Computed values

When ordered Sn₀.₅Si₁.₅GeN₄ in Pm, #6 is calculated with LDA, the average volume per atom is 12 Å³ per atom.
Experimentally, unstrained AgCNS (Pnnm) has a volume of 20.16 Å³/atom (diffraction). We ran LDA on AgCNS in Pnnm, #58 (ε_biax = +1.5% in the (001) plane) and found that its average volume per atom is 18 Å³ per atom.
When YWN₃ in Cmcm, #63 is calculated with PET-OMAD-S+D3(BJ) (machine-learned potential), the average volume per atom is 13 Å³ per atom.
When ordered AuGaPSb₀.₅As₀.₅ in P2, #3 is calculated with PET-OMAD-S (machine-learned potential), the average volume per atom is 22 Å³ per atom.
Measurements on ZnCl2 (P21/c) find a volume of 25.10 Å³/atom (diffraction). We ran MS-B86bl on ZnCl₂ in I4̄2d, #122 (remark: doubtful: it relaxed to a cell whose proportions differ from the given one's by over 8%) and found that its average volume per atom is 31 Å³ per atom.
When ordered InP₀.₈Sb₀.₂ in Cm, #8 is calculated with r2SCAN, the average volume per atom is 27 Å³ per atom.
When cubic CdO₂ (ε_biax = -2.4% in the (110) plane) is calculated with HSE06, the average volume per atom is 12 Å³ per atom.
We ran HSE06 on Zr3TiN4O2 in Cm and found that its average volume per atom is 13 Å³ per atom.
We ran mBEEF on SrPbNb₂O₈ in C2/m, #12 and found that its average volume per atom is 17 Å³ per atom.
We ran PBEsol on TaP₂ in P1̄, #2 and found that its average volume per atom is 16 Å³ per atom.
When MoZr₃Nb₂N₆ in P6̄m2, #187 is calculated with HSE06, the average volume per atom is 11 Å³ per atom.
When ordered Mg₀.₇₅Zn₀.₂₅S in R3̄m, #166 is calculated with r²SCAN+D4, the average volume per atom is 17 Å³ per atom.
When ZrAg₅Sb in P4/mmm, #123 is calculated with r2SCAN, the average volume per atom is 21 Å³ per atom.
Measurements on SrO (Fm-3m) find a volume of 17.18 Å³/atom (diffraction). We ran HISS on zincblende SrO in F4̄3m, #216 and found that its average volume per atom is 22 Å³ per atom.
When ordered In₀.₄Ga₀.₄Al₀.₂As in R3m, #160 is calculated with LDA, the average volume per atom is 24 Å³ per atom.
When Al₂B₄N₃P₃ in C222, #21 is calculated with r2SCAN, the average volume per atom is 10 Å³ per atom.